Within HSE06, ZrPbO4 (I-4m2, no. 119) (with the lattice vectors of ZrSnO4) is found to have a computed E_gap of 3.27 eV.
In3AlNP3 (Cm, no. 8) (+5.4% [001]/[010] shear strain) was studied in MACE-MPA-0 (machine-learned potential), where its elastic strain energy equals 5.958 meV atom⁻¹ and its σ_shear equals 1.687 GPa.
CaPdGa2Sn (I4mm, no. 107) (with the lattice vectors of CaPdGa2Ge) was studied in PET-OMat-S (machine-learned potential) (remark: without LO-TO splitting), where its highest phonon wavenumber at q = 0 (without LO–TO splitting) equals 226 cm^-1.
Within r²SCAN+rVV10, Pt4AuCuSn2 (Amm2, no. 38) is found to have a volume per atom of 16.2 A^3/atom.
In the lab, TaAs (I41md) shows a highest zone-centre phonon of 261 cm⁻¹ (at room temperature, by polarised Raman scattering, on a single crystal). Within r2SCAN, TaAs (I4_1md, no. 109) (+1% uniaxial deformation along [001]) (remark: without LO-TO splitting) is found to have a highest phonon wavenumber at q = 0 (without LO–TO splitting) of 255 cm^-1.
ZrSe2I2 (C2/m, no. 12) (+2% biaxial strain in (001), no Poisson relaxation) was studied in rVV10, where its computed lowest direct bandgap equals 1.064 eV.
In3Ga2Al2As7 (R3m) was studied in PBE0, where its computed lowest direct bandgap equals 1.391 eV.
Within SCAN, PbMgSeTe (R3m, no. 160) is found to have a computed E_gap of 0.69 eV.
Within Stillinger-Weber (force field), Zn4S2SeTe (Pm, no. 6) is found to have a volume per atom of 22.9 A^3/atom.
Within PBEsol+DMFT, Ti2S (P6_3/mmc, no. 194) (with the lattice vectors of Hf2S) is found to have a max. long-lived d moment (PM state) of 0.209 μB, a maximum instantaneous local moment of a d shell of 1.654 μB and a mass enhancement factor of 1.300.
Sc2AsS (C2/m, no. 12) was studied in PBEsol, where its volume per atom equals 18.4 A^3/atom.
Within HSE06, La4PAsSb2 (P2/m) (+0.5% uniaxial strain along [001]) is found to have a density of electronic states g(E) within roughly 0.2 eV on either side of the Fermi level of 0.058 states/eV per atom, an elastic strain energy of 0.194 meV atom⁻¹ and a longitudinal stress in uniaxial tension (+) or compression (−) of 0.416 GPa.
HfRhPtGa (I-4m2, no. 119) was studied in PET-OMat-S (machine-learned potential), where its min. optical phonon freq. at Γ (imag. as negative) equals 108.4 cm^-1.
Within PBEsol, Mg2TaN3 (C2/m, no. 12) is found to have a bulk modulus B of 194 GPa.
Ga3AlAs2Sb2 (P3m1) (-3% biaxial strain in the (11-20) plane, other dimensions held) was studied in HSE06, where its computed E_gap equals 0.22 eV.
ZrTe2S (P2_1/m, no. 11) was studied in rVV10, where its volume per atom equals 26.7 A^3/atom.